First-principles data

[DFT-PBEsol] BST50 (space group P4/mmm): formation energy per atom = -3.27 eV atom⁻¹
[DFT-PBE] In3GaSbP3 (space group R3m), -1% (0001) biaxial strain (remark: without LO-TO splitting): ω_max(Γ) = 298 cm^-1
[PET-OMAD-S (machine-learned potential)] β-Ge3N4 (space group P63/m): formation energy per atom = -0.20 eV atom⁻¹ [experiment: Ge3N4 (phase not stated): formation enthalpy = -65.3 kJ/mol (298 K)]
[DFT (LDA)] hcp copper (space group P63/mmc), +3% uniaxial deformation along [11-20]: minimum optical phonon frequency ω_min at the Γ point (imaginary modes negative) = 107.5 cm^-1
[GW (G₀W₀@PBE)] 2H-lead iodide, -2.4% (0001) biaxial strain: calculated minimum direct energy gap = 3.045 eV [experiment: unstrained PbI2 (P-3m1): band gap = 2.4 eV (approximate)]
[WC] SrPbHf2O6 (space group I-42m) (remark: doubtful): harmonic mean of the directional hole effective masses = 1.786 m_e
[DFT-PBEsol] orthorhombic tridymite (silica) (space group C2221), +0.75% (001) biaxial strain: unit-cell edge length a = 5.036 Å, cell parameter along the b axis = 8.942 Å, unit-cell edge length c = 8.320 Å, crystallographic density Dx = 2.130 g/cm^3, nearest-neighbor distance averaged over all atoms = 1.615 Å, shortest center-to-vertex distance in the Si coordination polyhedron = 1.610 Å [experiment: SiO2 (C2221): a = 5.034, b = 8.755, c = 8.212 Å (diffraction, on the paper's own axes); unstrained SiO2 (α-tridymite, C2221): density = 2.26 g/cm³]
[DFT-PBEsol] NaLaAg2Zn2 (space group Cm), +1.6% uniaxial deformation along [010]: DOS near EF (about ±0.2 eV) = 0.588 states/eV per atom, strain energy per atom = 0.987 meV atom⁻¹, uniaxial stress (tension positive) = 1.100 GPa
[PET-OMat-S (machine-learned potential)] Sc3AlGe (space group Pm-3m): formation energy per atom = -0.14 eV atom⁻¹
[MACE-MPA-0 (machine-learned potential)] BaHfAl4 (space group F-43m), +2% biaxial strain in the (111) plane: strain energy per atom = 6.659 meV atom⁻¹, mean in-plane stress (negative in compression) = 2.457 GPa
[vdW-DF-cx] ScAl3O6 (space group Cm), under biaxial strain of +3.6% in the (100) plane, other dimensions fixed: effective mass of electrons = 0.81 m_e
[DFT-PBE] VNbC2 (space group R-3m) (remark: doubtful: it includes the strain energy of another functional's geometry): formation energy per atom = -0.51 eV atom⁻¹
[r²SCAN+rVV10] Hf2Pt2Se3S5, sheet, +1.5% biaxial strain in its plane: calculated band gap Eg = 1.30 eV
[DFT-PBEsol] HfRu2MoO8 (space group P2/m): average Mo-site bond length (6 nearest neighbors) = 1.997 Å
[MS2] GeTiO3 (space group R-3), -3% (0001) biaxial strain: calculated band gap Eg = 1.26 eV
[GW (G₀W₀@PBEsol)] wurtzite zinc selenide: calculated band gap Eg = 2.38 eV [experiment: band gap = 2.8 eV (wurtzite)]
[DFT (LDA)] InAlAsBi (space group R3m): formation energy per atom = -0.13 eV atom⁻¹
[PET-OMat-S (machine-learned potential)] Ti2PtNiSi4 (space group Pm): minimum optical phonon frequency ω_min at the Γ point (imaginary modes negative) = 114.8 cm^-1
[AM05] CTiO4 (space group F-43m): formation energy per atom = -1.99 eV atom⁻¹
[DFT-r2SCAN] Al8P2As3Sb3 (space group P3m1), +1.2% uniaxial deformation along [0001]: calculated band gap Eg = 0.61 eV
[DFT-r2SCAN] Ti5SiN8 (space group F-43m), +1% biaxial strain in the (001) plane: effective mass of electrons = 0.32 m_e
[DFT (LDA)] Ag4HfSe2S2 (space group P-421m): average volume per atom = 22.7 Å³ per atom
[PW91] tetragonal tungsten trioxide (space group P4/nmm), +0.75% uniaxial deformation along [001] (remark: doubtful): effective mass of electrons = 0.24 m_e [experiment: unstrained WO3 (P21/c): electron mass = 0.9 m_e (298 K, approximate value)]
[MACE-MPA-0 (machine-learned potential)] SrPbZrTiO6 (space group P4mm) (remark: without LO-TO splitting): ω_max(Γ) = 813 cm^-1
[DFT (LDA)] GeSSe (space group P3m1): formation energy per atom = -0.24 eV atom⁻¹
[DFT (LDA)] Pb2GeSi5 (space group Cm): arithmetic mean of the Voigt and Reuss shear moduli = 43.20 GPa, modulus of elasticity (Hill average) = 107.7 GPa
[PBE+D3(BJ)] FeTaP2I2 (space group P-6m2), +0.8% (0001) biaxial strain: unit-cell edge length a = 3.458 Å, unit-cell edge length c = 11.99 Å, crystallographic density Dx = 7.392 g/cm^3, nearest-neighbor distance averaged over all atoms = 2.541 Å, shortest center-to-vertex distance in the Fe coordination polyhedron = 2.289 Å, maximum first-shell bond length around iron = 2.289 Å
[SevenNet-l3i5 (machine-learned potential)] PdAu (space group Imm2): average volume per atom = 16.7 Å³ per atom
[MS2] MoZrSe2Te2, sheet: DOS near EF (about ±0.2 eV) = 0.483 states/eV per atom, spin polarization near the Fermi level = 6.81 %, highest spin moment of any atom = 1.104 Bohr magnetons
[DFT-PBEsol] Fe2Ni5 (space group C2/m): formation energy per atom = -0.04 eV atom⁻¹
[PW91] lithium disulfide (space group P-62m): average volume per atom = 17.4 Å³ per atom
[DFT-PBEsol] theta-tantalum nitride, -1.2% (0001) biaxial strain: minimum optical phonon frequency ω_min at the Γ point (imaginary modes negative) = 545.9 cm^-1